[DFT (r2SCAN)] tetragonal KInTe2 (space group I4/mcm): theoretical least direct gap = 1.57 eV, theoretical band gap with spin-orbit coupling = 1.23 eV
[hybrid DFT (HSE06)] monoclinic Cu2CdGeTe3S (space group Cm): theoretical least direct gap = 0.77 eV
[hybrid DFT (HSE06)] cubic La2Zr2O7 (space group Fd-3m): theoretical least direct gap = 5.59 eV, theoretical band gap with spin-orbit coupling = 5.56 eV
[hybrid DFT (HSE06)] cubic Rb3SbS3 (space group P213): theoretical least direct gap = 3.64 eV, theoretical band gap with spin-orbit coupling = 3.52 eV
[hybrid DFT (HSE06)] trigonal ZnTiN2 (space group P3m1): theoretical least direct gap = 2.49 eV
[hybrid DFT (HSE06)] trigonal BaTiV2O8 (space group P-3m1): theoretical least direct gap = 3.76 eV
[hybrid DFT (HSE06)] triclinic BiZrO4 (space group P-1): theoretical least direct gap = 2.11 eV, theoretical band gap with spin-orbit coupling = 2.11 eV
[hybrid DFT (HSE06)] lanarkite (Pb2O(SO4)): theoretical least direct gap = 4.49 eV, theoretical band gap with spin-orbit coupling = 4.15 eV
[hybrid DFT (HSE06)] rhombohedral Mg3Ga2Se6 (space group R3): theoretical least direct gap = 2.36 eV, theoretical band gap with spin-orbit coupling = 2.30 eV
[hybrid DFT (HSE06)] SnV4O12 (space group C2): theoretical least direct gap = 4.34 eV, theoretical band gap with spin-orbit coupling = 4.23 eV
[hybrid DFT (HSE06)] rhombohedral Mg4TeSe2S (space group R3m): theoretical least direct gap = 1.89 eV, theoretical band gap with spin-orbit coupling = 0.75 eV
[r²SCAN+U] triclinic Li4Ti2V3O10 (space group P-1): theoretical least direct gap = 1.00 eV
[hybrid DFT (HSE06)] monoclinic BaMnGaF7 (space group C2/c): theoretical least direct gap = 5.26 eV, theoretical band gap with spin-orbit coupling = 5.21 eV
[hybrid DFT (HSE06)] tetragonal BaSiP2 (space group I-42d): theoretical least direct gap = 1.42 eV, theoretical band gap with spin-orbit coupling = 1.41 eV
[DFT (r2SCAN)] Er2Hf2O7 (space group Fd-3m) (remark: 4f levels left out): theoretical least direct gap = 3.40 eV
[hybrid DFT (HSE06)] orthorhombic LaCrO3 (space group Pnma): theoretical least direct gap = 4.44 eV, theoretical band gap with spin-orbit coupling = 4.40 eV [observed: band gap 3.21 eV (powder), optical gap 3.4 eV (orthorhombic, optical measurement)]
[hybrid DFT (HSE06)] InSbSe3 (space group Pnma): theoretical least direct gap = 1.79 eV, theoretical band gap with spin-orbit coupling = 1.55 eV [observed: band gap 0.92 eV (optical measurement)]
[hybrid DFT (HSE06)] cubic MoSI (space group F-43m): theoretical least direct gap = 1.89 eV, theoretical band gap with spin-orbit coupling = 1.66 eV
[hybrid DFT (HSE06)] chalcopyrite CuGaTe2 (space group I-42d): theoretical least direct gap = 1.33 eV, density = 5.83 g/cm³, energy above competing phases = -73 meV/atom [observed: band gap 1.23 eV (chalcopyrite), density 5.95 g/cm³ (chalcopyrite, 298 K)]
[hybrid DFT (HSE06)] tetragonal BaAgSF (space group P4/nmm): theoretical least direct gap = 2.59 eV
[hybrid DFT (HSE06)] trigonal CaZn2P2 (space group P-3m1): theoretical least direct gap = 1.97 eV
[hybrid DFT (HSE06)] orthorhombic Cd4Se3S (space group Pmn21): theoretical least direct gap = 1.72 eV, theoretical band gap with spin-orbit coupling = 1.62 eV
[hybrid DFT (HSE06)] tetragonal CuGa2AsSe2 (space group I-4m2): theoretical least direct gap = 0.88 eV, theoretical band gap with spin-orbit coupling = 0.80 eV
[hybrid DFT (HSE06)] tetragonal ZnBeSe2 (space group I-42d): theoretical least direct gap = 3.58 eV, theoretical band gap with spin-orbit coupling = 3.44 eV
[hybrid DFT (HSE06)] tetragonal La2ReO5 (space group I4/m): theoretical least direct gap = 2.18 eV, theoretical band gap with spin-orbit coupling = 2.02 eV, density = 7.55 g/cm³, energy above competing phases = -45 meV/atom
[hybrid DFT (HSE06)] triclinic SrCaLaSbO6 (space group P-1): theoretical least direct gap = 5.69 eV
[hybrid DFT (HSE06)] rhombohedral BiSbTe2S (space group R3m): theoretical least direct gap = 0.64 eV
[hybrid DFT (HSE06)] In2Te2Se (space group Cc): theoretical least direct gap = 1.68 eV, theoretical band gap with spin-orbit coupling = 1.48 eV
[hybrid DFT (HSE06)] tetragonal Zn2GeSiP4 (space group I-4): theoretical least direct gap = 2.07 eV
[r²SCAN+rVV10] tetragonal CuInTe2 (space group I-42d), ISPIN = 1: theoretical least direct gap = 0.46 eV [observed: CuInTe2 (chalcopyrite, I-42d): band gap 1.01 eV]
[hybrid DFT (HSE06)] Li3Nd3W2O12 (space group Ia-3d) (remark: 4f levels left out): theoretical least direct gap = 4.82 eV
[DFT (r2SCAN)] tetragonal LuY2O2Se2Br (space group I4mm): theoretical least direct gap = 0.84 eV